Computed values

compound, space group, system, experiment, functional, calculated lowest direct bandgap [eV]
ordered Sc₀.₈In₀.₂N, No. 87, -, -, DFT (PBE), 1.510
SnGeSe2, Pmc21, "sheet, 1 layer", -, HSEsol, 1.684
TiGeCSi, P3m1, "(11-20) surface, 7.3 Å film", -, DFT (PBEsol), 0.389
rutile hafnia, -, "(001) face, 8.1 Å film", bulk HfO2 (phase not stated): smallest direct gap 5.9 eV, HSE06@PBE, 4.828
BaSrHfZrO6, I-4, "(100) surface, 8.8 Å film", -, DFT (PBEsol), 3.672
indium monotelluride (InTe), No. 140, "(101) face, 5.4 Å film", "bulk InTe (I4/mcm): band gap 0.22 eV (polycrystal, optical absorption)", HSEsol, 0.983
β-Si3N4, P63/m, "(0001) surface, 7.3 Å film", "bulk Si3N4 (c (cubic), Fd-3m): band gap 4.8 eV", PBE0@PBE, 4.105
HfSiC2, R3m, -, -, r2SCAN meta-GGA, 1.575
Ge1 N4 Si2, No. 11, "(010) face, 5.9 Å film", -, HSE06 hybrid DFT, 2.939
zinc(II) oxide (ZnO), -, "(10-10) film, about 14 Å thick", -, HSE06@PBE, 2.464
3R-WS2, R3m, -, "smallest direct gap 2.06 eV (3R, 77 K, A exciton transition energy, exciton binding not added)", rev-vdW-DF2, 1.890
As1 Ga1 In1 Sb1, No. 156, "(112̄0) face, 8.7 Å film", -, LAK, 1.361
As1 Cd2 Cl1, No. 160, "(112̄0) face, 8.8 Å film", -, HSE06 hybrid DFT, 1.571
wurtzite boron nitride, -, "(112̄0) face, 12.8 Å film", "BN (hexagonal (layered), P63/mmc): smallest direct gap 6.42 eV (film, 300 K, photocurrent excitation spectroscopy)", DFT (PBEsol), 4.228
tetragonal zirconium dioxide, -, "(100) face, 9.0 Å film", "ZrO2 (tetragonal, P42/nmc): smallest direct gap 5.87 eV (film, nanostructure, 5 nm layers in Al2O3 nanolaminate, Al2O3 absorption subtracted, optical transmission and reflection)", DFT-LDA, 3.029
In1 N3 Sc1 Y1, No. 44, "(010) face, 7.0 Å film", -, DFT (PBEsol), 1.370
K2SnTe3, Cmce, "(001) surface, 13.3 Å film", -, DFT (PBE), 1.226
yttria (Y₂O₃), No. 167, -, Y2O3 (Ia-3): band gap 5.6 eV (approximate value), HSE06@PBE, 6.299
Lu1 N2 Y1, No. 123, "(110) face, 7.1 Å film", -, HSE06 hybrid DFT, 1.228
Cd1 Pb1 Sn1 Te3, No. 156, "(112̄0) face, 4.4 Å film", -, r2SCAN meta-GGA, 1.413
ordered InSe₀.₇₅S₀.₂₅, No. 8, "sheet, 2 layers", -, HSE06@PBE, 1.780
Mo1 S1 Se1, No. 164, -, -, DFT (PBEsol), 1.568
Al3P2As, Imm2, "(010) surface, 17.6 Å film", -, HSE06@PBE, 2.280
bismuth oxyselenide (Bi₂O₂Se), No. 139, "(101) face, 3.7 Å film", -, r2SCAN meta-GGA, 2.241